DFT results

Within PBEsol, BaMg<sub>2</sub>SeS<sub>2</sub> (Immm) (uniaxial strain ∥ [001]: -1.5%) (remark: without LO-TO splitting) is found to have a highest optical phonon frequency at Γ of 309 cm⁻¹.
cubic Sr3AuN (Pm-3m, cubic) was studied in PBEsol (remark: without LO-TO splitting), where its highest optical phonon frequency at Γ equals 233 cm⁻¹.
Within PET-OMAD-S+D3(BJ) (machine-learned potential), β-vanadium pentoxide (P2<sub>1</sub>/m) (ε<sub>biax</sub> = -1.2% in the (001) plane) (remark: without LO-TO splitting) is found to have a highest optical phonon frequency at Γ of 1081 cm⁻¹. Experimentally, unstrained V2O5 (P21/m) has a highest zone-centre phonon of 1017 cm⁻¹ (powder, Raman spectroscopy).
Within non-SCC DFTB (tight binding), low quartz (silica) (shear strain of +4.5% between the [1-100] and [0001] directions) (remark: without LO-TO splitting) is found to have a highest optical phonon frequency at Γ of 1206 cm⁻¹. As measured, unstrained SiO2 (P3221) has a highest zone-centre phonon of 1157 cm⁻¹ (1.5 K, infrared reflectivity fit).
Be<sub>3</sub>ZnSe<sub>4</sub> (P-43m) (under an applied pressure of 7.5 GPa) was studied in PET-OMat-S (machine-learned potential) (remark: without LO-TO splitting), where its highest optical phonon frequency at Γ equals 597 cm⁻¹.
CsLuCdBr<sub>6</sub> (P312) was studied in PBEsol (remark: without LO-TO splitting), where its highest optical phonon frequency at Γ equals 174 cm⁻¹.
L12 Ni3Ge (Pm-3m) (+1.6% uniaxial strain along [111], other dimensions held) was studied in HSE06 (remark: without LO-TO splitting), where its highest optical phonon frequency at Γ equals 294 cm⁻¹.
LaAlSeS (Pm) (ε<sub>biax</sub> = -1.6% in the (001) plane) was studied in PBEsol (remark: doubtful: differences from other cells or methods may come from unequal k-meshes, smearings or other settings; without LO-TO splitting), where its highest optical phonon frequency at Γ equals 320 cm⁻¹.
ZrV2NbN4 (P4/mmm) was studied in SevenNet-0 (machine-learned potential) (remark: not the ground state; without LO-TO splitting), where its highest optical phonon frequency at Γ equals 564 cm⁻¹.
Within r2SCAN+D3(BJ), Zr<sub>3</sub>SSe<sub>5</sub> (P3m1) (under an applied pressure of 2 GPa) (remark: without LO-TO splitting) is found to have a highest optical phonon frequency at Γ of 324 cm⁻¹.
Within vdW-DF-C09, AgAuIn<sub>2</sub>Bi<sub>2</sub> (F222) (remark: without LO-TO splitting) is found to have a highest optical phonon frequency at Γ of 160 cm⁻¹.
SnCdTe2 (P3m1) (-1.5% biaxial strain in the (0001) plane) was studied in r2SCAN+rVV10 (remark: without LO-TO splitting), where its highest optical phonon frequency at Γ equals 177 cm⁻¹.
Within HSE06, CdGaAlSSe<sub>3</sub> (P1) (ε<sub>biax</sub> = -2% in the (001) plane) (remark: without LO-TO splitting) is found to have a highest optical phonon frequency at Γ of 424 cm⁻¹.
BaTiPb<sub>2</sub>O<sub>6</sub> (P4mm) was studied in BLYP (remark: without LO-TO splitting), where its highest optical phonon frequency at Γ equals 800 cm⁻¹.
Within PBEsol, ScTiRe4 (F-43m) (on the lattice of ScTiMn4) (remark: without LO-TO splitting) is found to have a highest optical phonon frequency at Γ of 448 cm⁻¹.
In<sub>2</sub>Ga<sub>2</sub>NAs<sub>3</sub> (P3m1) was studied in PBEsol (remark: without LO-TO splitting), where its highest optical phonon frequency at Γ equals 507 cm⁻¹.